As measured, InSe (layered, R3m) has an electron affinity of 4.45 eV (few layers). HSE06 predicts that a sheet of γ-InSe (R3m, rhombohedral) (2 layers) has an electron affinity (EA) of 4.30 eV.
r2SCAN gives MgCdS2 (R3m) an E_f of -1.22 eV atom⁻¹.
PBEsol predicts that a neutral vacant iron site in ScHfFe₄ (F-43m, cubic) (24-atom cell, from the pure elements) has a defect formation enthalpy ΔH_f of 2.94 eV.
PBEsol predicts that a neutral O vacancy (1-fold site) in MgV2O6 (Amm2) (36-atom cell) has an average outward movement of the atoms coordinating the defect site of 0.695 Å and a largest displacement magnitude among host-lattice atoms of 0.695 Å.
PBE gives the (11-20) surface of Ge2SiC (P3m1) (5.4 Å film) a nearest-neighbor distance averaged over all atoms of 2.083 Å, a film thickness t from the outermost nuclear positions of 4.598 Å and a shortest interatomic distance of 1.911 Å.
r2SCAN gives BaFe₂PAs (I4mm, tetragonal) a near-Fermi-level density of states (DOS, window half-width ≈ 0.4 eV) of 0.640 states/eV per atom.
LDA predicts that the (0001) surface of Ti3Ag (P63/mmc) (4.8 Å film) has a near-Fermi-level density of states (DOS, window half-width ≈ 0.2 eV) of 1.842 states/eV per atom.
HSE03 gives the (100) surface of NbTiO4 (I-4m2) (7.8 Å film) (remark: doubtful: this k-mesh is coarse for a metal) a WF of 3.82 eV.
SevenNet-l3i5 (machine-learned potential) gives a SnGeO₄(100) slab (P-42₁m, tetragonal) (9.2 Å film) a surface energy of 0.85 J m⁻².
PBEsol predicts that SiSn (P6₃mc, hexagonal) has an a of 4.223 Å, a unit-cell edge length c of 6.962 Å, a ρ of 4.533 g/cm^3, a nearest-neighbor distance averaged over all atoms of 2.591 Å and a mean bond length at the Sn site for 4-fold coordination of 2.594 Å.
As measured, undoped SiC (4H, P63mc) has a band gap of 3.26 eV (300 K). HSE06 predicts that a neutral C vacancy (site 1 of 2) in 4H-SiC (P63mc) (32-atom cell) has a calculated largest E_g near the Fermi energy of 1.398 eV and a calculated E_gap (HOMO-LUMO) of 0.241 eV.
Experimentally, bulk InTe (I4/mcm) has a band gap of 0.22 eV (polycrystal, optical absorption). PBE predicts that an InTe-I(100) slab (8.6 Å film) has a calculated smallest direct gap of 0.730 eV.
PBE gives titanium substituting for tungsten in WMoN₂ (P6₃/mmc, hexagonal) (1 in 8) an a of 2.857 Å, a unit-cell edge length c of 11.49 Å, a ⟨d_NN⟩ (dopant site, 6-fold coordination) of 2.199 Å and a relative change in volume per atom of -0.406 %.
PET-OMat-S (machine-learned potential) predicts that Si substituting for In (site 1 of 2) in In2GaSb3 (P3m1) (1 in 8) has a substitutional energy of 0.92 eV.
LDA gives PtCu₂ (P2₁/m, monoclinic) (remark: doubtful: it includes the strain energy of another functional's geometry) an E_f of -0.09 eV atom⁻¹.
PET-MAD-S 1.6 (machine-learned potential) gives CsRb₃F₄ (Pm-3m, cubic) a bulk modulus K of 28 GPa.
HSE06@PBE gives Al₂InGaO₆ (P-3m1, trigonal) a calculated largest E_g near the Fermi energy of 4.140 eV and a calculated E_gap (HOMO-LUMO) of 4.140 eV.
LDA predicts that germanium substituting for antimony (7-fold site) in Ir3Ge7-type Mo₃Sb₇ (1 in 28) (remark: doubtful: it includes the strain energy of another functional's geometry) has a substitutional energy of 0.56 eV.
In the lab, SnTe (Fm-3m) shows an electron affinity of 4.2 eV (8e+20 carriers per cm³, from Al-Al2O3-SnTe junction, tunnelling). r2SCAN gives a rock salt SnTe(001) slab (Fm-3m, cubic) (15.7 Å film) an electron affinity (EA) of 3.76 eV.
r2SCAN predicts that CoNiAl₂ (Pmc2₁, orthorhombic) has a near-Fermi-level density of states (DOS, window half-width ≈ 0.2 eV) of 0.623 states/eV per atom.
optB88-vdW predicts that a (001) film of OsSe2 (about 9 Å thick, with Te for the outermost Se) has an electron affinity (EA) of 4.55 eV.
PBE predicts that selenium substituting for antimony (next to 3 Al and 1 Ga) in Ga₃AlAsSb₃ (P3m1, trigonal) (8.33% Se) has a near-Fermi-level density of states (DOS, window half-width ≈ 0.4 eV) of 0.117 states/eV per atom.
PBE+D3(BJ) predicts that Te7Se5 (P1) has an atomic volume of 28.8 Å3/atom.
r2SCAN gives a KSnAs(10-10) slab (P6₃mc, hexagonal) (14.2 Å film) a WF of 3.40 eV.
PBE predicts that a layered hexagonal AlN(0001) slab (12.6 Å film) has a surface energy of 0.78 J m⁻².
LDA gives a neutral N vacancy (site 3 of 8) in InGa7N8 (P3m1) (48-atom cell) (remark: doubtful) a total spin moment m_s of the cell of 0.370 μB and a max. atomic spin moment m_s of 0.031 μB.
r2SCAN predicts that Si₄C₃Ge (Pm, monoclinic) has a near-Fermi-level density of states (DOS, window half-width ≈ 0.4 eV) of 0.087 states/eV per atom.
PBE+D3(BJ) predicts that a neutral N vacancy (site 6 of 6) in In4GaAlN6 (P3m1) (36-atom cell) (remark: doubtful) has a total spin moment m_s of the cell of 0.001 μB and a max. atomic spin moment m_s of 0.000 μB.
r2SCAN predicts that Co₂CrSi (Fm-3m, cubic) has a net magnetic moment μ of 1.00 μ_B/atom.
LDA predicts that the (001) surface of PtPdSe2S2 (P21/c) (5.6 Å film) has a surface energy of 0.49 J m⁻².
r2SCAN predicts that oxygen substituting for fluorine in cubic ZnZrF₆ (4.17% O) has a total spin moment m_s of the cell of 1 μB and a max. atomic spin moment m_s of 0.791 μB.
PBE predicts that InGaTe₂ (I222, orthorhombic) has a ρ of 5.905 g/cm^3, a nearest-neighbor distance averaged over all atoms of 2.906 Å, an a of 6.986 Å, a lattice parameter b of 8.371 Å, a unit-cell edge length c of 8.459 Å and a mean bond length at the In site for 4-fold coordination of 3.174 Å.